Calculated properties

r2SCAN+SOC predicts that VMo3Cu4Al4 (space group I4mm) (at 16 GPa) has an atomic volume of 12.8 Å³/atom.

When unstrained CuAlS2 (I-42d) is measured, the band gap is 3.49 eV (300 K, optical). HSE06 hybrid DFT predicts that copper aluminium disulphide (space group #194) (+2.4% uniaxial strain along [11-20]) has a calculated bandgap of 2.42 eV.

In experiments on TiAu2 (I4/mmm), the volume is 16.74 Å³/atom (diffraction). SCAN+rVV10 predicts that TiAu<sub>2</sub> (space group #139) has an atomic volume of 16.3 Å³/atom.

DFT-LDA gives La<sub>2</sub>NiCuC (space group #123) an electronic density of states near the Fermi level (within about 0.2 eV) of 0.800 states/eV per atom.

HSE06 hybrid DFT gives PdAg (space group #187) an electronic density of states near the Fermi level (within about 0.2 eV) of 0.345 states/eV per atom and a mean Fermi speed of 8.110 10⁵ m/s.

HSE06 hybrid DFT gives CaCu (space group Pm-3m) an atomic volume of 23.5 Å³/atom.

DFT (PBEsol) gives Ni<sub>3</sub>CuAl<sub>2</sub> (space group #123) a directionally averaged bare plasma frequency of 5.697 eV, a Drude plasma frequency for light polarized in the basal plane of 6.213 eV, a Drude plasma energy ħω_p along the c axis of 4.489 eV, an orientationally averaged ρλ figure of merit of 8.272 10⁻¹⁶ Ω m², a product of resistivity and electron mean free path in the ab plane of 7.485 10⁻¹⁶ Ω m² and a ρλ along the c-axis of 10.48 10⁻¹⁶ Ω m².

r2SCAN+D4 predicts that Li<sub>4</sub>CuNBrCl (space group #44) has a calculated bandgap of 1.46 eV.

r2SCAN meta-GGA gives In2GaAlSb3As (space group P1) an atomic volume of 30.2 Å³/atom.

DFT (PBEsol) gives Mg<sub>2</sub>NiAg (space group #123) an orientationally averaged ρλ figure of merit of 8.679 10⁻¹⁶ Ω m², a product of resistivity and electron mean free path in the ab plane of 8.438 10⁻¹⁶ Ω m², a ρλ along the c-axis of 9.206 10⁻¹⁶ Ω m², a Poisson's ratio from the Hill-averaged bulk and shear moduli of 0.322, a polycrystalline longitudinal sound velocity of 4.733 km s⁻¹ and a transverse sound velocity v<sub>t</sub> of the polycrystalline aggregate of 2.428 km s⁻¹.

DFT (PBEsol) gives PtAuIn (space group #74) a calculated bandgap of 0.00 eV.

DFT (PBEsol) predicts that ordered In<sub>0.5</sub>Ga<sub>0.5</sub>As (space group #160) has an atomic volume of 25.4 Å³/atom.

Experimentally, PtCd0.5Zn0.5 (P4/mmm) has a volume of 15.22 Å³/atom (diffraction). MACE-MPA-0 (machine-learned potential) gives ordered PtCd<sub>0.5</sub>Zn<sub>0.5</sub> (space group #123) an atomic volume of 16.0 Å³/atom.

BEEF-vdW gives WIr<sub>2</sub>Ga (space group #123) (on the lattice of TaIr2Ga) an electronic density of states near the Fermi level (within about 0.2 eV) of 0.354 states/eV per atom and a mean Fermi speed of 6.261 10⁵ m/s.

rVV10 gives HfTe<sub>2</sub>Se (space group #11) a compression modulus of 40 GPa.

optPBE-vdW gives Ca<sub>3</sub>Al<sub>2</sub>Se<sub>6</sub> (space group #146) (remark: doubtful) a hole conductivity effective mass (directional harmonic mean) of 2.278 m_0.

PET-MAD-S 1.6+D3(BJ) (machine-learned potential) gives ordered Al<sub>0.25</sub>Ga<sub>0.75</sub>P (space group #156) an atomic volume of 20.0 Å³/atom.

Experiment gives TiTe2 (P-3m1) a volume of 26.76 Å³/atom (diffraction). HSE12+SOC gives TiTe2 (space group Pbcn) an atomic volume of 27.1 Å³/atom.

DFT-LDA gives SrO2 (space group C2/c) (at 10 GPa) a calculated direct band gap of 2.623 eV.

DFT (PBEsol) gives Mg<sub>2</sub>CdZnTe<sub>4</sub> (space group #160) an electron band mass of 0.11 m_0.

HISS gives Ag<sub>4</sub>SnBi (space group #216) a lowest q = 0 optical phonon frequency ν<sub>opt</sub> (minus sign if imaginary) of 15.88 cm⁻¹.

r2SCAN+SOC predicts that AgMgSn (space group #107) (on the lattice of AgInSn) (remark: doubtful) has a mean Fermi speed of 10.36 10⁵ m/s.

r2SCAN+SOC predicts that TiIrGe (space group P-6m2) (+0.75% uniaxial strain along [0001]) has an atomic volume of 15.0 Å³/atom.

r2SCAN meta-GGA gives Pt6Ag2B (space group Fm-3m) a calculated bandgap of 0.00 eV.

PET-OMAD-S (machine-learned potential) gives Ga<sub>2</sub>AlPSb<sub>2</sub> (space group #44) (remark: without LO-TO splitting) a maximum zone-center phonon frequency (no LO-TO splitting) of 377 cm⁻¹.

r2SCAN meta-GGA predicts that LaY<sub>3</sub>Se<sub>8</sub> (space group #8) has a mean clamped-ion dielectric constant of 7.382 and a mean long-wavelength refractive index of 2.717.

HSE06 hybrid DFT gives ottemannite (ditin trisulfide) (+0.5% uniaxial strain along [010]) a longest S bond length in the first coordination shell of 2.687 Å and an average strain perpendicular to the loading direction of -0.287 %.

PET-MAD-S 1.6 (machine-learned potential) gives MgAg<sub>2</sub>SiSe<sub>4</sub> (space group #121) (+3% uniaxial strain along [001], other dimensions held) (remark: without LO-TO splitting) a maximum zone-center phonon frequency (no LO-TO splitting) of 403 cm⁻¹.

DFT (PBEsol) gives LiSmS<sub>2</sub> (space group #166) (+1.12% shear strain between [0001] and [11-20]) (remark: without LO-TO splitting) a maximum zone-center phonon frequency (no LO-TO splitting) of 265 cm⁻¹.

SCAN gives MgGaAl (space group #107) an atomic volume of 18.0 Å³/atom.

r2SCAN meta-GGA predicts that NbIrCo (space group P63/mmc) (at 12 GPa) (remark: without LO-TO splitting) has a maximum zone-center phonon frequency (no LO-TO splitting) of 270 cm⁻¹.

PBEsol0 gives ZnGeS2 (space group R3m) a calculated bandgap of 2.38 eV.